Cs₂CaCd₂Te₄ (space group C2/m) by DFT-PBEsol → hole effective mass (harmonic mean over directions) 0.468 m_0, GH 12.26 GPa, Young's modulus (Voigt–Reuss–Hill average) 30.65 GPa, Poisson's ratio (Hill) 0.250, longitudinal acoustic velocity (polycrystalline average) 2.652 km/s
rock-salt BaO (space group Fm3̄m), -0.5% isotropic strain within the (001) plane by DFT (r2SCAN) → crystallographic density Dx 6.020 g cm⁻³, average nearest-neighbor distance 2.757 Å, shortest center-to-vertex distance in the O coordination polyhedron 2.757 Å, longest O bond length in the first coordination shell 2.781 Å, strain perpendicular to the (001) plane 0.367 % [experiment: unstrained BaO (rock salt, Fm-3m): density 5.992 g/cm³ (298 K, X-ray density)]
BiAg₂GaS₄ (space group I4̄) by DFT (LDA) (remark: doubtful) → electron effective mass 0.46 m_0
BaCuZn₂ (space group R3̄m) by DFT (r2SCAN) → atomic volume 23.4 Å^3/atom
La₂Ag₃Zn (space group Cm) by DFT-PBEsol → compression modulus 69 GPa
SrRu2O6 (space group P-31m), +2.25% shear strain between [1-100] and [0001] by PET-OMAD-S (machine-learned potential) (remark: without LO-TO splitting) → highest phonon wavenumber at q = 0 (without LO–TO splitting) 717 1/cm [experiment: unstrained SrRu2O6 (layered hexagonal, Ru honeycomb, P-31m): highest zone-centre phonon 632.5 cm⁻¹ (powder, 300 K, polarized Raman)]
Pt₅AlGa (space group P4/mmm) by PET-OMat-S (machine-learned potential) → GH 62.24 GPa, Young's modulus (Voigt–Reuss–Hill average) 167.5 GPa, elastic modulus C11 238.1 GPa, elastic modulus C12 157.9 GPa, elastic modulus C13 156.0 GPa, elastic modulus C33 211.2 GPa
Ca₂AuGa₃ (space group Cm), -0.8% uniaxial deformation along [001] by DFT (r2SCAN) → atomic volume 21.0 Å^3/atom
In₂Ga₂S₃Se (space group R3m) by HSE06+D3(BJ) → calculated electronic band gap 1.69 eV
Ti₆Al₃C₂N (space group Cm) by BLYP (remark: doubtful: it includes the strain energy of another functional's geometry) → formation energy -0.93 eV/atom
ScHfW₄ (space group F4̄3m) by DFT (LDA) → density of states within about 0.2 eV of the Fermi energy 0.632 states/eV per atom
MoSiSb (space group P4/nmm) by DFT (LDA) → atomic volume 17.1 Å^3/atom
AgBi₃S₆ (space group P1̄) by HSE03 → calculated electronic band gap 0.00 eV
ordered AlP₀.₈As₀.₂ (space group Imm2) by PET-OMat-S+D3(BJ) (machine-learned potential) (remark: without LO-TO splitting) → highest phonon wavenumber at q = 0 (without LO–TO splitting) 454 1/cm
Zn₄Si (space group I4̄2m), in the Au₄Si lattice by DFT (r2SCAN) → average nearest-neighbor distance 2.535 Å, mean Zn-site bond distance (CN = 2) 2.539 Å
Ca₂Pd₄SiGeSb₂ (space group Amm2), in the Ca₂Pd₄SiGeAs₂ lattice by DFT (r2SCAN) → density of states within about 0.2 eV of the Fermi energy 0.387 states/eV per atom
LiScPtSn (space group F4̄3m) by MACE-MPA-0 (machine-learned potential) → GH 46.74 GPa, Young's modulus (Voigt–Reuss–Hill average) 123.1 GPa, elastic modulus C11 140.9 GPa, elastic modulus C12 97.26 GPa, elastic modulus C44 77.40 GPa, Poisson's ratio (Hill) 0.317
AgInSeTe (space group R3m) by r2SCAN+D3(BJ) (remark: doubtful: it includes the strain energy of another functional's geometry) → formation energy -0.36 eV/atom
Sc₄In₃N₇ (space group R3m) by DFT (r2SCAN) (remark: without LO-TO splitting) → highest phonon wavenumber at q = 0 (without LO–TO splitting) 645 1/cm
Lu₂PbI₂ (space group R3̄m), -2.25% biaxial strain in (0001), no Poisson relaxation by rVV10 → lowest ω_opt(Γ) (< 0 if imaginary) 56.56 1/cm
Zr₆PdSb (space group Pm3̄) by r2SCAN-L (remark: doubtful: it includes the strain energy of another functional's geometry) → formation energy -0.36 eV/atom
RbClF₂ (space group R3̄m) by DFT-PBEsol → a-axis lattice constant 4.598 Å, unit-cell parameter c 16.99 Å, crystallographic density Dx 2.545 g cm⁻³, average nearest-neighbor distance 2.106 Å, average distance between Cl and its 2 nearest neighbours 1.867 Å
Ba2BiNbO6 (space group R-3), +2% biaxial strain in the (0001) plane, other dimensions held by hybrid DFT (HSE06) → calculated electronic band gap 3.27 eV [experiment: Ba2BiNbO6 (double perovskite, R-3): band gap 2.8 eV (film, 300 K, UV-vis-NIR absorption)]
Sc₂O₂Se (space group P3̄m1) by DFT (LDA) → calculated electronic band gap 0.96 eV